| Compound | Symmetry | System | Method | Remark | Result | experiment |
|---|---|---|---|---|---|---|
| BaPbTiSnO6 | F-43m | - | LDA | - | mean electron mass 0.44 m_e | - |
| Hf3N4 | Fd-3m | - | GLLB-SC | - | hole mass (harmonic mean over directions) 0.704 m_e | - |
| WCo3 | Pm-3m | (111) surface, 8.3 Å film | EAM (force field) | - | surface energy 1.69 J/m2 | - |
| Al5PAs2Sb2 | P1 | Ge substituting for As (site 1 of 2), 1 in 6 | LDA | doubtful: it includes the strain energy of another functional's geometry | substitution energy 1.56 eV | - |
| WTiO4 | Cm | Nb at the W position (site 1 of 2), 16.7% Nb substitution | PBEsol | - | lattice constant a 12.19 Å; lattice constant b 3.902 Å; lattice constant c 6.524 Å; mean distance from the doped site to its 6 nearest neighbours 2.035 Å; change in volume per atom 1.493 % | - |
| InAl5 | P2/m | - | PBEsol | - | density of states within about 0.4 eV of the Fermi level 0.383 states/eV per atom | - |
| Ga3Al2PAs4 | Cm | - | PBEsol | doubtful: it relaxed to a cell whose proportions differ from the given one's by over 8% | computed widest gap near the Fermi level 0.965 eV; computed gap between filled and empty levels 0.965 eV | - |
| Ba2OS | R-3m | (11-20) slab, 6.2 Å slab | HSEsol | - | ionization energy 4.20 eV | - |
| CdMnTe2 | P3m1 | (11-20) slab, 6.8 Å slab | PBE | not the ground state | ionization energy 4.82 eV | - |
| Hf6NbN7 | R-3m | O substituting for N (site 2 of 4), 4.76% O | PBE | - | lattice constant a 3.201 Å; lattice constant c 54.71 Å; mean distance from the doped site to its 6 nearest neighbours 2.361 Å; change in volume per atom 0.163 % | - |
| Zn2HfSnO6 | R3 | Al at the Zn position (site 1 of 2), on 1 of 8 sublattice sites | PBEsol | - | substitution energy -2.11 eV | - |
| KSrNbPO6 | F-43m | neutral H interstitial, 40-atom cell, from the pure elements | r²SCAN | - | defect formation energy 1.78 eV | - |
| YSc2N3 | P-3m1 | (10-10) slab, 11.2 Å slab | LDA | - | mean distance to the nearest neighbour 2.119 Å; distance between the film's outermost nuclei 9.698 Å; shortest distance between two atoms 1.976 Å | - |
| InGaAl2P4 | P3m1 | - | SCAN | - | computed band gap 1.45 eV | - |
| ordered CaSn0.5Ge0.5 | Amm2 | (010) slab, 9.3 Å slab | PBEsol | - | density of states within about 0.2 eV of the Fermi level 0.663 states/eV per atom | - |
| WGeSi | Amm2 | - | PW91 | - | density of states within about 0.4 eV of the Fermi level 0.198 states/eV per atom | - |
| Ti2Nb2CN3 | Pmmm | Sn at the Ti position (next to 6 N), on 1 of 8 sublattice sites | PET-OMat-S (machine-learned potential) | - | substitution energy 5.53 eV | - |
| In4AlP3As2 | R3m | (11-20) slab, 6.2 Å slab | PBE | - | computed band gap 0.59 eV | - |
| HInO2 | Pmn21 | (100) surface, 4.9 Å film | PBEsol | - | surface energy 1.38 J/m2 | - |
| In2GaAlO6 | P-6m2 | - | LDA | - | lattice constant a 3.259 Å; lattice constant c 11.85 Å | - |
| AlB2N3 | Cm | (010) slab, 4.0 Å slab | HSE06@PBE | - | computed band gap 2.35 eV | - |
| WMoSe4 | P-6m2 | V substituting for Mo, under -1.6% of biaxial strain in the (0001) plane, 1 in 4 | PBE | doubtful: the moment doesn't fit the electron count, so bands are partly filled on this k-mesh | computed widest gap near the Fermi level 0.655 eV; computed gap between filled and empty levels 0.000 eV | Mo0.5W0.5Se2 (monolayer, P63/mmc): optical gap = 1.65 eV (monolayer, 12 K, photoluminescence) |
| fergusonite YNbO4 | C2/c | neutral Y vacancy, 24 atoms per supercell | PBEsol | - | net spin moment of the cell 2.999 μB; largest spin moment on one atom 0.534 μB | - |
| CuPt-ordered In0.5Ga0.5As | R3m | (11-20) slab, 8.3 Å slab | SCAN | - | ionization energy 5.13 eV | - |